Computed values

compound	space group	system	observed	theory	result
PbCdSSe	P3m1	-	-	PET-OMAD-S (machine-learned potential)	minimum optical phonon frequency ω_min at the Γ point (imaginary modes negative) 41.85 cm^-1
chalcopyrite zinc silicon diarsenide	#122	at 2 GPa	ZnSiAs2 (I-42d) at ambient pressure: electronic permittivity = 10.308 (in the basal plane), refractive index = 3.1 (experimental value quoted from a compilation)	r2SCAN meta-GGA	minimum optical phonon frequency ω_min at the Γ point (imaginary modes negative) 79.12 cm^-1; average ε∞ 10.83; direction-averaged n(0) 3.290
Pt₃Nb₂	#139	-	-	PET-OMat-S (machine-learned potential)	minimum optical phonon frequency ω_min at the Γ point (imaginary modes negative) 23.16 cm^-1
Ag2ZnSnS4	I-42m	+1.5% biaxial strain in the (001) plane	-	r2SCAN meta-GGA	minimum optical phonon frequency ω_min at the Γ point (imaginary modes negative) 45.32 cm^-1